First-principles data

We ran r2SCAN on antifluorite Na2O and found that its bulk modulus is 53 GPa. Experiment gives it a bulk modulus of 55.6 GPa (synchrotron powder X-ray diffraction in a diamond anvil cell).
We ran r2SCAN+rVV10 on LiBF4 [I-42m] and found that its bulk modulus is 34 GPa.